Simulation summary

| Crystal | Space group | Case | Functional | Remark | Result | measured |
|---|---|---|---|---|---|---|
| CS2 | P4_2/mnm, No. 136 | at 1.5 GPa | HSE06+D3(BJ) | - | volume 22.7 Å³ per atom | - |
| Nb5WMn4 | P4/mmm | - | PET-OMat-S (machine-learned potential) | without LO-TO splitting | highest zone-center phonon 284 cm⁻¹ | - |
| Ca3SiO | Imma, No. 74 | -0.5% uniaxial strain along [010] | DFT-PBEsol | - | computed band gap 0.00 eV | unstrained Ca3SiO (Imma): band gap 0.87 eV (powder, diffuse reflectance) |
| ordered Mg0.25Hg0.5Zn0.25Te | R3m, No. 160 | R3m order with 30% unlike pairs | DFT (r2SCAN) | - | formation energy -0.48 eV per atom | - |
| SnIn2MgO6 | P-6m2, No. 187 | - | DFT (r2SCAN) | - | computed band gap 0.30 eV | - |
| NbHf3N | Pm-3m, No. 221 | - | DFT (r2SCAN) | - | lattice constant a 4.436 Å; density 12.22 g/cm³; mean distance to the nearest neighbour 2.402 Å | - |
| Co3Ir3Mo2 | Pm, No. 6 | +1% uniaxial strain along [100] | DFT-PBEsol | - | volume 12.9 Å³ per atom | - |
| RuHf4N4 | I4/m, No. 87 | - | MACE-MPA-0 (machine-learned potential) | - | lowest optical phonon at the zone centre (negative if imaginary) -72.98 cm⁻¹ | - |
| Al4Co8Nb3Ti | Pm-3m, No. 221 | - | DFT (r2SCAN) | doubtful: it includes the strain energy of another functional's geometry | formation energy -0.51 eV per atom | - |
| PbNb3O6 | P6_322, No. 182 | - | DFT (LDA) | - | density of states within about 0.4 eV of the Fermi level 0.409 states/eV per atom | - |
| FeB4 | Pnnm | -1.5% biaxial strain in the (001) plane | DFT (r2SCAN) | - | volume 7.0 Å³ per atom | unstrained FeB4 (Pnnm): volume 7.28 Å³/atom (diffraction) |
| Ca2Al2O5 | Immm | - | GW (G₀W₀@PBEsol) | - | computed smallest direct gap 4.311 eV | - |
| Nb2CrHfC4 | C2/m, No. 12 | on the lattice of TiCrNb2C4 | DFT-PBEsol | - | density of states within about 0.2 eV of the Fermi level 0.399 states/eV per atom; spin polarisation near the Fermi level 16.42 %; largest spin moment on one atom 1.531 μB | - |
| Au4Pd3La2 | Fmmm, No. 69 | -1% biaxial strain in the (100) plane | DFT-PBEsol | - | density of states within about 0.2 eV of the Fermi level 0.394 states/eV per atom; energy relative to the unstrained cell 3.131 meV/atom; mean in-plane stress, positive in tension -2.568 GPa | - |
| Sc3Ru2Zn4 | C2/m | - | DFT (r2SCAN) | - | computed band gap 0.00 eV | - |
| CuPdRh6 | C2/m, No. 12 | C2/m order with 83% unlike pairs | hybrid DFT (HSE06) | - | computed band gap 0.00 eV | - |
| TaScO4 | P2_1, No. 4 | +4.5% shear strain between [100] and [010] | DFT-PBEsol | - | computed smallest direct gap 3.189 eV | - |
| In2S3 | Cc, No. 9 | -3% uniaxial strain along [010] | hybrid DFT (HSE06) | - | electron effective mass 0.24 electron masses | - |
| Co5Ta | C2/m, No. 12 | - | DFT (r2SCAN) | - | longitudinal speed of sound in a polycrystal 5.346 km/s; transverse speed of sound in a polycrystal 2.761 km/s; elastic Debye temperature 404.8 K | - |
| CuSn2O3 | P4mm | +1.5% uniaxial strain along [110] | r²SCAN+D3(BJ) | - | density of states within about 0.4 eV of the Fermi level 0.253 states/eV per atom; energy relative to the unstrained cell 1.950 meV/atom; uniaxial stress, positive in tension 2.800 GPa | - |
| LiPt5 | P4/mmm, No. 123 | on the lattice of Pt5Cu | DFT-PBEsol | - | density of states within about 0.2 eV of the Fermi level 1.351 states/eV per atom; shear modulus (Hill average) 62.26 GPa; Young's modulus (Hill average) 161.8 GPa; elastic constant C11 332.3 GPa; elastic constant C12 102.3 GPa; elastic constant C13 112.1 GPa | - |
| Al6Te2Se3S | P3m1, No. 156 | - | r²SCAN+D3(BJ) | - | lowest optical phonon at the zone centre (negative if imaginary) 17.34 cm⁻¹ | - |
| InMo6Si | P4/mmm, No. 123 | - | MS0 | - | density of states within about 0.2 eV of the Fermi level 0.815 states/eV per atom | - |
| Pt2Ni3Co5 | Amm2, No. 38 | +2.25% shear strain between [010] and [001] | HSEsol | - | magnetic moment 1.34 μB per atom | - |